Calculated properties

| Compound | Symmetry | Case | measured | Method | Remark | Result |
|---|---|---|---|---|---|---|
| HfZn2Ga2 | Cmcm | - | - | PET-OMat-S (machine-learned potential) | - | bulk modulus B 91 GPa |
| YbPtGe | #62 | (0 0 1) slab, 3.7 Å thick | bulk YbPtGe (Pnma): band gap 0 eV (a metal, no gap) | r2SCAN meta-GGA | - | theoretical energy gap 0.00 eV |
| MgIn2As2 | P63/mmc | - | - | PET-OMat-S (machine-learned potential) | - | volume per atom 25.6 Å^3/atom |
| Y$_{3}$MnAl$_{3}$SiGe | #174 | - | - | SevenNet-0 (machine-learned potential) | - | ΔH$_{f}$ -0.65 eV per atom |
| SnPtS$_{2}$Se$_{2}$ | #8 | two-dimensional structure, layer number N = 1 | - | r2SCAN+D3(BJ) | doubtful | E$_{vac}$ − E$_{CBM}$ 4.60 eV |
| CuAsSe | #62 | (1 0 0) slab, 17.4 Å thick | - | HSE06 hybrid DFT | doubtful | theoretical direct band gap 0.242 eV |
| 4Hb-tantalum(IV) sulfide | #194 | - | - | HSE06+D3(BJ) | - | electronic density of states near the Fermi level (within about 0.4 eV) 0.405 states/eV per atom |
| LaScNi$_{2}$Ga$_{2}$ | #164 | - | - | DFT (PBEsol) | - | volume per atom 17.8 Å^3/atom |
| Sc$_{3}$NiGa$_{3}$Ge$_{2}$ | #189 | (10$\bar{1}$0) slab, 11.4 Å thick | - | HSEsol | - | theoretical energy gap 0.00 eV |
| LuAgSn | #157 | Ga atom occupying a Sn lattice site (Ga$_{\mathrm{Sn}}$) (next to 3 Ag and 6 Lu), 1-in-9 replacement | - | PET-MAD-S 1.6 (machine-learned potential) | - | substitution energy E$_{sub}$ 0.03 eV |
| CsPb$_{2}$F$_{5}$ | #139 | (1 0 0) slab, 11.8 Å thick | - | HSE06 hybrid DFT | doubtful: the cell's symmetry or starting geometry may have kept it from a lower structure | E$_{vac}$ − E$_{VBM}$ 5.79 eV |
| La$_{2}$FeCoO$_{6}$ | #148 | (11$\bar{2}$0) slab, 5.4 Å thick | - | HSE06 hybrid DFT | - | E$_{vac}$ − E$_{VBM}$ 5.91 eV |
| MgCuAgZn6 | Cm | - | - | DFT-LDA | doubtful: it includes the strain energy of another functional's geometry | mixing energy relative to MgCu$_{2}$Zn$_{6}$ and MgAg$_{2}$Zn$_{6}$ in the C2/m structure 6.476 meV atom⁻¹ |
| MgZn$_{6}$S$_{6}$Se | #160 | - | - | HSE06 hybrid DFT | - | theoretical largest spacing between adjacent energy levels near the Fermi level 2.793 eV; theoretical energy separation between the highest filled and lowest empty states 2.793 eV |
| HfNiGe$_{2}$ | #31 | (1 0 0) slab, 7.8 Å thick | - | r2SCAN meta-GGA | - | nearest-neighbor distance averaged over all atoms 2.457 Å; height difference between the highest and lowest nuclei in the film 6.286 Å; minimum atomic pair distance r$_{min}$ 2.279 Å |
| BaRhPtIn2 | P4/nmm | (100) surface, 7.0 Å film | - | PET-OMat-S (machine-learned potential) | - | surface energy σ 0.73 J/m2 |
| YMnFeGe$_{2}$ | #119 | (1 0 0) slab, 3.9 Å thick | - | MACE-MPA-0 (machine-learned potential) | - | surface energy σ 1.48 J/m2 |
| Hf$_{6}$FeIn$_{2}$ | #189 | Ag atom occupying an In lattice site (Ag$_{\mathrm{In}}$), 1-in-6 replacement | - | DFT (PBEsol) | - | electronic density of states near the Fermi level (within about 0.4 eV) 1.050 states/eV per atom |
| Zr$_{3}$Ni$_{4}$Si$_{4}$ | #71 | - | - | DFT-LDA | - | electronic density of states near the Fermi level (within about 0.4 eV) 0.425 states/eV per atom |
| K$_{2}$MoCl$_{4}$Br$_{2}$ | #12 | - | - | HISS | - | magnetization M 0.22 Bohr magnetons per atom |
| InAl$_{5}$Sb$_{6}$ | #6 | - | - | MS0 | - | theoretical largest spacing between adjacent energy levels near the Fermi level 1.356 eV; theoretical energy separation between the highest filled and lowest empty states 1.356 eV |
| SrMg$_{2}$Ag | - | (001)-oriented film, with a thickness of about 13 Å | - | HSE06 hybrid DFT | - | theoretical energy gap 0.00 eV |
| AgInSe$_{2}$O$_{8}$ | #12 | F atom occupying an O lattice site (F$_{\mathrm{O}}$) (site 2 of 3), 1-in-32 replacement | - | HSE06 hybrid DFT | - | theoretical largest spacing between adjacent energy levels near the Fermi level 1.607 eV; theoretical energy separation between the highest filled and lowest empty states 1.560 eV; total magnetic moment per cell 1 μB; largest atomic spin magnetic moment 0.446 μB |
| Sr4Mg3Zn2 | C2/m | - | - | DFT (PBEsol) | - | theoretical energy gap 0.00 eV |